- InB₂N₃ (No. 176): M08-SO computed smallest direct gap 5.600 eV
- ordered Ga₀.₂₅Al₀.₇₅As (No. 160), under biaxial strain of -2% in the (0001) plane: HSEsol computed smallest direct gap 2.227 eV [lab value: unstrained Ga0.25Al0.75As (alloy, F-43m): smallest direct gap 2.42 eV (300 K, Schottky barrier photoresponse)]
- C₂₀H₁₀N₄S₂ (No. 2), under 3 GPa: B3LYP computed smallest direct gap 1.646 eV
- AuCl3 (P21/c), at 1 GPa: evGW0@r2SCAN computed smallest direct gap 3.449 eV
- NaTaI₆ (No. 12), under biaxial strain of -1% in the (010) plane: r2SCAN+D3(BJ) computed smallest direct gap 1.259 eV
- SrPbHf₂O₆ (No. 44): r²SCAN computed smallest direct gap 4.186 eV
- GaB5N4P2 (P-6m2): GW (G0W0 from HSE06) computed smallest direct gap 1.872 eV
- MgCdZn₄S₆ (No. 156): PBEsol+SOC computed smallest direct gap 1.605 eV
- Ba₂InGaO₅ (No. 8): mBJ computed smallest direct gap 3.980 eV
- Cu2ZnGeSe4 (Pmn21), -0.8% biaxial strain in the (100) plane: r²SCAN computed smallest direct gap 0.237 eV [lab value: unstrained Cu2ZnGeSe4 (I-4): band gap 1.38 eV (powder, diffuse reflectance)]
- Sc₃YGaN₅ (No. 44): HSE06 computed smallest direct gap 1.907 eV
- Rb₂LaLuTe₄ (No. 10): HSEsol computed smallest direct gap 2.045 eV, hole mass (harmonic mean over directions) 0.377 m_e
- C₆H₆N₂O₂Te (No. 2), under 1.5 GPa: HSE06+D3(BJ) computed smallest direct gap 2.946 eV
- C₂H₂N₂O (No. 62), under 1 GPa: B1WC computed smallest direct gap 5.285 eV
- stannite Cu₂HgSiTe₄ (No. 121), under 1 GPa: r2SCAN0 computed smallest direct gap 1.673 eV
- InGa₆P₄Sb₃ (No. 8): GGA-PBEsol (remark: doubtful: the gap is so narrow that the bands may be crossed or inverted) computed smallest direct gap 0.029 eV
- AgAuGa₂Te₈ (No. 2): HISS (remark: doubtful: it relaxed to a cell whose proportions differ from the given one's by over 8%) computed smallest direct gap 0.543 eV
- MgCu₂SiSSe₃ (No. 8), +1.6% biaxial strain in (001), no Poisson relaxation: LDA computed smallest direct gap 0.720 eV
- C₁₀H₁₆N₂O₃S₄ (No. 15): DD-r2SCANH computed smallest direct gap 5.134 eV
- B₆As₅Sb (No. 6), -3% biaxial strain in (100), no Poisson relaxation: GLLB-SC computed smallest direct gap 1.251 eV
- Cu4ZrSnSe6 (Cm): HSE06 computed smallest direct gap 0.650 eV
- Sr₃MoS₆ (No. 12): r²SCAN computed smallest direct gap 0.276 eV
- C₅H₄N₂O₃Se₂ (No. 2), using the C₅H₄N₂O₃S₂ cell parameters: HSE06+D3(BJ) computed smallest direct gap 3.227 eV
- PbHg₂S₃ (No. 156): HSE06 computed smallest direct gap 1.297 eV